First-principles data

ordered In0.75Ga0.25N (space group R-3m, No. 166), pressurized to 7.5 GPa by r²SCAN -> volume 11 Å³ per atom
C8H12O4 (space group P-1) by r2SCAN+D3(BJ) -> volume 8 Å³ per atom; vs experiment: volume 8.54 Å³/atom (298 K, diffraction)
Ca2FeO3 (space group Immm, No. 71) by GGA-PBEsol -> magnetic moment 0.4 μB per atom
La4Ni4Ge2AsP (space group Imm2, No. 44), +0.8% [010] uniaxial strain by PBEsol+DMFT -> largest lasting moment of a d shell in the paramagnet 0.080 μB, largest instantaneous moment of a d shell 1.009 μB, mass enhancement of the quasiparticles 1.203
AgCdGaTe3 (space group P1), Cm order with 71% unlike pairs by r²SCAN -> volume 32 Å³ per atom
CsBrF2 (space group R-3m), on the lattice of CsClF2 by r²SCAN -> theoretical smallest direct gap 3.891 eV
scheelite lutetium niobate (space group I41/a, No. 88) by r²SCAN (remark: doubtful) -> electron effective mass 2.30 electron masses
ScIn2Ga2N5 (space group Immm, No. 71) by SevenNet-0 (machine-learned potential) -> formation energy -0.3 eV per atom
Ag2CdSiS4 (space group I-42m, No. 121) by MN15-L -> hole mass (harmonic mean over directions) 0.982 m_e
CaHfN2 (space group P4/nmm, No. 129) by GGA-PBEsol (remark: doubtful: two programs disagree under PBEsol) -> lowest optical phonon at the zone centre (negative if imaginary) -33.34 cm⁻¹
Ca3Fe2O5Br2 (space group I4/mmm) by GGA-PBEsol -> spin polarisation near the Fermi level -39.09 %, largest spin moment on one atom 2.765 μB
rhombohedral sulfur (space group R-3, No. 148) by HSE06+D3 -> volume 26 Å³ per atom; vs experiment: volume 24.10 Å³/atom (diffraction)
Cs2NaLi2Br5 (space group P1, No. 1), P1-type ordering by LDA -> electron effective mass 0.34 electron masses
EuLiTeF (space group P4/nmm, No. 129) by GGA-PBEsol -> elastic constant C44 33.40 GPa, largest spin moment on one atom 6.774 μB, Poisson's ratio (Hill average) 0.247, longitudinal speed of sound in a polycrystal 3.610 km/s, transverse speed of sound in a polycrystal 2.093 km/s, elastic Debye temperature 251.9 K
VCr2AlB4 (space group Pmmm, No. 47) by MS1 -> density of states within about 0.2 eV of the Fermi level 0.362 states/eV per atom
sodium bismuth titanate (space group C2/c, No. 15) by HSE -> lattice constant a 11.14 Å, lattice constant b 9.943 Å, lattice constant c 6.148 Å, density 4.444 g/cm³, mean distance to the nearest neighbour 1.885 Å, β of the conventional cell 111.5 °; vs experiment: Na0.5Bi0.5TiO3 (alloy, rhombohedral perovskite, R3c): density 6.01 g/cm³ (ceramic, X-ray density, powder XRD Rietveld)
NbNi5Mo6 (space group Immm, No. 71) by PET-OMat-S (machine-learned potential) -> formation energy 0.2 eV per atom
In2AlPAs2 (space group P3m1), at 1.5 GPa by MS1 -> hole mass (harmonic mean over directions) 0.166 m_e
YScCO (space group P63mc), on the lattice of YAlCO by LDA -> theoretical smallest direct gap 1.530 eV
MgCrSi4O10 (space group P4/ncc) by HISS -> theoretical band gap 5.5 eV
ordered Cd0.2Zn0.8O (space group Immm, No. 71), +3% [010] uniaxial strain by SevenNet-l3i5 (machine-learned potential) -> energy relative to the unstrained cell 3.089 meV/atom, uniaxial stress, positive in tension 2.907 GPa
Rb2CaMgSb2 (space group P-4m2, No. 115) by MS2 -> theoretical band gap 1.6 eV
Cu2ZnGaTe4 (space group I-4, No. 82) by HSE -> volume 27 Å³ per atom
CuGa3As2Se2 (space group P-4m2, No. 115) by rev-vdW-DF2 -> volume 23 Å³ per atom